{"compound": "MgZn2O3", "space_group": "Pmm2", "method": "r2SCAN", "volume [Å³/atom]": 11.8}
{"compound": "HgO", "space_group": "R3m", "measured": "HgO (Imm2): volume 16.13 Å³/atom (diffraction)", "method": "PBE", "volume [Å³/atom]": 18.7}